DFT results

## SrCN2 (I4/mcm)
r²SCAN results
maximum phonon frequency ω_max at the Gamma point (no NAC): 2024 cm⁻¹
position of the strongest Raman peak between 120 and 400 cm⁻¹: 233 cm⁻¹
differential Raman cross-section per unit volume of the most intense peak between 120 and 400 cm⁻¹: 349.2 10⁻⁹ per cm and steradian
total Raman dS/dΩ (non-LO modes, 120–400 cm⁻¹): 610.2 10⁻⁹ per cm and steradian
area of the dominant Raman band in the 120–400 cm⁻¹ window normalised to the whole-spectrum area: 44 %

## YCl3 (P63/m)
r²SCAN+rVV10 results
maximum phonon frequency ω_max at the Gamma point (no NAC): 277 cm⁻¹
position of the strongest Raman peak between 120 and 400 cm⁻¹: 239 cm⁻¹
differential Raman cross-section per unit volume of the most intense peak between 120 and 400 cm⁻¹: 99.4 10⁻⁹ per cm and steradian
total Raman dS/dΩ (non-LO modes, 120–400 cm⁻¹): 209.4 10⁻⁹ per cm and steradian
area of the dominant Raman band in the 120–400 cm⁻¹ window normalised to the whole-spectrum area: 44 %

## KOCN (Ima2)
r²SCAN results
maximum phonon frequency ω_max at the Gamma point (no NAC): 2212 cm⁻¹
position of the strongest Raman peak between 120 and 400 cm⁻¹: 135 cm⁻¹
differential Raman cross-section per unit volume of the most intense peak between 120 and 400 cm⁻¹: 53.4 10⁻⁹ per cm and steradian
total Raman dS/dΩ (non-LO modes, 120–400 cm⁻¹): 221.9 10⁻⁹ per cm and steradian
area of the dominant Raman band in the 120–400 cm⁻¹ window normalised to the whole-spectrum area: 16 %

## PtCaGe3 (I4mm)
r²SCAN results
maximum phonon frequency ω_max at the Gamma point (no NAC): 245 cm⁻¹
frequency of the lowest-lying optical mode: 87 cm⁻¹
frequency of Ca vibrating in phase with its periodic images: 125 cm⁻¹

## PdNiH2 (I41/amd)
r²SCAN results
maximum phonon frequency ω_max at the Gamma point (no NAC): 794 cm⁻¹
frequency of the lowest-lying optical mode: -338 cm⁻¹

## alpha-B2O3
r²SCAN results
maximum phonon frequency ω_max at the Gamma point (no NAC): 1476 cm⁻¹
Raman scattering efficiency of the strongest peak above 50 cm⁻¹: 18.4 10⁻⁹ per cm and steradian
Raman efficiency summed over all non-longitudinal modes above 50 cm⁻¹: 95.9 10⁻⁹ per cm and steradian
area fraction of the most intense Raman band among all bands above 50 cm⁻¹ (excluding longitudinal modes): 19 %

## PbFCl-type CaBrF
r²SCAN results
maximum phonon frequency ω_max at the Gamma point (no NAC): 358 cm⁻¹
position of the strongest Raman peak between 120 and 400 cm⁻¹: 251 cm⁻¹
differential Raman cross-section per unit volume of the most intense peak between 120 and 400 cm⁻¹: 18.8 10⁻⁹ per cm and steradian
total Raman dS/dΩ (non-LO modes, 120–400 cm⁻¹): 30.5 10⁻⁹ per cm and steradian
area of the dominant Raman band in the 120–400 cm⁻¹ window normalised to the whole-spectrum area: 18 %

## Cu3YLu4Li2 (P4/mmm)
r²SCAN results
maximum phonon frequency ω_max at the Gamma point (no NAC): 354 cm⁻¹
frequency of the lowest-lying optical mode: 37 cm⁻¹
frequency of Y vibrating in phase with its periodic images: 87 cm⁻¹

## kieserite-type MgSeO4·H2O (C2/c)
r²SCAN results
maximum phonon frequency ω_max at the Gamma point (no NAC): 3301 cm⁻¹
differential Raman cross-section per unit volume of the most intense peak between 700 and 1400 cm⁻¹: 90.0 10⁻⁹ per cm and steradian
total Raman dS/dΩ (non-LO modes, 700–1400 cm⁻¹): 211.1 10⁻⁹ per cm and steradian
area of the dominant Raman band in the 700–1400 cm⁻¹ window normalised to the whole-spectrum area: 20 %

## AlNaH4 (I41/a)
r²SCAN results
maximum phonon frequency ω_max at the Gamma point (no NAC): 1815 cm⁻¹
position of the strongest Raman peak between 120 and 400 cm⁻¹: 200 cm⁻¹
differential Raman cross-section per unit volume of the most intense peak between 120 and 400 cm⁻¹: 125.3 10⁻⁹ per cm and steradian
total Raman dS/dΩ (non-LO modes, 120–400 cm⁻¹): 237.6 10⁻⁹ per cm and steradian
area of the dominant Raman band in the 120–400 cm⁻¹ window normalised to the whole-spectrum area: 10 %
experiment: highest zone-centre phonon 1762 cm⁻¹ (Raman)

## VBiPb2O6 (Cmc21)
r²SCAN results
maximum phonon frequency ω_max at the Gamma point (no NAC): 850 cm⁻¹
position of the strongest Raman peak between 700 and 1400 cm⁻¹: 850 cm⁻¹
differential Raman cross-section per unit volume of the most intense peak between 700 and 1400 cm⁻¹: 423.7 10⁻⁹ per cm and steradian
total Raman dS/dΩ (non-LO modes, 700–1400 cm⁻¹): 583.6 10⁻⁹ per cm and steradian
area of the dominant Raman band in the 700–1400 cm⁻¹ window normalised to the whole-spectrum area: 14 %

## Na2BeSb (R-3m)
r²SCAN results
maximum phonon frequency ω_max at the Gamma point (no NAC): 838 cm⁻¹
Raman shift of the most intense peak: 838 cm⁻¹
Raman scattering efficiency of the strongest peak above 50 cm⁻¹: 2633.8 10⁻⁹ per cm and steradian
Raman efficiency summed over all non-longitudinal modes above 50 cm⁻¹: 7004.3 10⁻⁹ per cm and steradian
area fraction of the most intense Raman band among all bands above 50 cm⁻¹ (excluding longitudinal modes): 38 %

## SnBrF (Pnma)
r²SCAN+rVV10 results
maximum phonon frequency ω_max at the Gamma point (no NAC): 320 cm⁻¹
position of the strongest Raman peak between 120 and 400 cm⁻¹: 156 cm⁻¹
differential Raman cross-section per unit volume of the most intense peak between 120 and 400 cm⁻¹: 1532.7 10⁻⁹ per cm and steradian
total Raman dS/dΩ (non-LO modes, 120–400 cm⁻¹): 1771.3 10⁻⁹ per cm and steradian
area of the dominant Raman band in the 120–400 cm⁻¹ window normalised to the whole-spectrum area: 56 %

## CdCs2P2O7 (C2/c)
r²SCAN results
maximum phonon frequency ω_max at the Gamma point (no NAC): 1125 cm⁻¹
position of the strongest Raman peak between 120 and 400 cm⁻¹: 187 cm⁻¹
differential Raman cross-section per unit volume of the most intense peak between 120 and 400 cm⁻¹: 17.6 10⁻⁹ per cm and steradian
total Raman dS/dΩ (non-LO modes, 120–400 cm⁻¹): 32.9 10⁻⁹ per cm and steradian
area of the dominant Raman band in the 120–400 cm⁻¹ window normalised to the whole-spectrum area: 12 %

## TlLi3P (P-3m1)
r²SCAN results
maximum phonon frequency ω_max at the Gamma point (no NAC): 506 cm⁻¹
frequency of the lowest-lying optical mode: 15 cm⁻¹
root mean square phonon frequency ω_rms: 285 cm⁻¹

## SrLi4Si2 (R-3m)
r²SCAN results
maximum phonon frequency ω_max at the Gamma point (no NAC): 414 cm⁻¹
frequency of the lowest-lying optical mode: 113 cm⁻¹
root mean square phonon frequency ω_rms: 264 cm⁻¹